1. monoclinic TaMg2N3(110) surface in C2/c, no. 15, t_film = 9.9 Å: vdW-DF-C09 (remark: doubtful: it includes the strain energy of another functional's geometry) surface energy 1.85 J/m2
2. cubic MoVNb2 in Fm-3m, no. 225: OFR2 density of states within about 0.4 eV of the Fermi level 1.269 states/eV per atom
3. hexagonal IrB in P63/mmc, no. 194, neutral interstitial H (H_i), 32 atoms/cell: r2SCAN density of states within about 0.4 eV of the Fermi level 0.173 states/eV per atom
4. cubic Rh7Ta in Fm-3m, no. 225, neutral Ta on the Rh site (TaRh) (next to 12 Rh), 32 atoms/cell: PBEsol density of states within about 0.4 eV of the Fermi level 1.005 states/eV per atom
5. cubic CmO2(110) surface in Fm-3m, no. 225, t_film = 9.5 Å: HSE06 largest spin moment on one atom 5.931 μB
6. tetragonal NbScSi(100) surface in I4/mmm, no. 139, t_film = 7.7 Å: r2SCAN work function 3.60 eV
7. Y3Ru2Ni in P4/mmm: r²SCAN+rVV10 volume 19.2 Å³/atom
8. BaSrPt in F-43m, (110) surface, 21.0 Å film: r2SCAN mean distance to the nearest neighbour 3.182 Å, distance between the film's outermost nuclei 19.02 Å, shortest distance between two atoms 3.014 Å
9. orthorhombic Co2ZrP2 in Fmmm, no. 69: r2SCAN volume 12.6 Å³/atom
10. Ca2LaZn3 in P4/mmm, (110) surface, 10.2 Å film: r2SCAN mean distance to the nearest neighbour 3.054 Å, distance between the film's outermost nuclei 8.001 Å, shortest distance between two atoms 3.022 Å
11. Ba2V5O9 in P4/mmm: r²SCAN+rVV10 density of states within about 0.4 eV of the Fermi level 0.354 states/eV per atom
12. KCuHfS3 in Cmcm: PBEsol computed widest gap near the Fermi level 0.625 eV, computed gap between filled and empty levels 0.625 eV; vs expt.: band gap 1.7 eV (powder, diffuse reflectance)
13. rhombohedral CoCuS2(11-20) surface in R-3m, no. 166, t_film = 8.3 Å: MACE-MPA-0 (machine-learned potential) surface energy 0.69 J/m2
14. orthorhombic GaInSc4 in Amm2, no. 38: r2SCAN volume 21.7 Å³/atom
15. orthorhombic Nb11Ta(001) surface in Immm, no. 71, t_film = 9.8 Å: vdW-DF2 work function 4.02 eV
16. YZrN2 in P4/mmm, (110) surface, 7.0 Å film: PBEsol surface energy 1.29 J/m2
17. tetragonal IrMnCaGe2 in I-4m2, no. 119: LDA (remark: doubtful: it includes the strain energy of another functional's geometry) formation energy -0.52 eV/atom
18. TiS3 in P21/m, I substituting for S (site 1 of 3), 8.33% I: rVV10 computed gap between filled and empty levels 0.000 eV
19. orthorhombic Al5PAsSb3(010) surface in Imm2, no. 44, t_film = 8.4 Å: r2SCAN electron affinity 4.12 eV
20. monoclinic SnSi2N4 in Pm, no. 6: r2SCAN mean electron effective mass 0.39 m_e
21. cubic Rh3Ir(111) surface in Pm-3m, no. 221, t_film = 6.6 Å: PBEsol+DMFT largest lasting moment of a d shell in the paramagnet 0.188 μB, largest instantaneous moment of a d shell 1.327 μB, mass enhancement of the quasiparticles 1.204
22. orthorhombic In4AgPd3Ba2 in C222, no. 21, Pb atom occupying an In lattice site (PbIn) (site 2 of 3), substituted fraction x = 1/12: PET-OMAD-S (machine-learned potential) substitution energy 0.25 eV
23. MnBe3Se4 in P-43m: HSE06 (remark: not the ground state) volume 19.2 Å³/atom
24. monoclinic MnInF3(100) surface in C2/m, no. 12, t_film = 10.8 Å: HISS (remark: not the ground state) electron affinity 2.66 eV
25. orthorhombic Si6C5Ge in C222, no. 21, neutral Si on the Ge site (SiGe), 48 atoms/cell: evGW@r²SCAN computed widest gap near the Fermi level 0.914 eV, computed gap between filled and empty levels 0.914 eV
26. Cu3Sn in P63/mmc: PBEsol volume 13.9 Å³/atom; vs expt.: Cu3Sn (Cmcm): volume 14.27 Å³/atom (293 K, diffraction)
27. ε-InSe, sheet, 2 monolayers: LDA ionization energy 5.75 eV
28. RhNbO4 in I41md, (100) surface, 10.1 Å film: HSE06 computed band gap 0.78 eV
29. Ag6Pt5, (100) film, ≈9-Å-thick layer, film plane {211} in the underlying cubic frame, outermost Pt exchanged for Ni: PBEsol+DMFT largest lasting moment of a d shell in the paramagnet 0.945 μB, largest instantaneous moment of a d shell 1.034 μB
30. Ru2NiAl2 in I4mm, neutral Ni-on-Al antisite (14-fold site), 25-atom cell: r2SCAN mean outward shift of the defect site's first shell of neighbours -0.019 Å, largest shift of a host atom 0.040 Å
31. HfSn2S4Se2 in C2/m, sheet, 1 layer: optB86b-vdW computed smallest direct gap 0.798 eV
32. monoclinic In3Se2S2 in C2/m, no. 12: HSE06 (remark: doubtful: it includes the strain energy of another functional's geometry) formation energy -0.58 eV/atom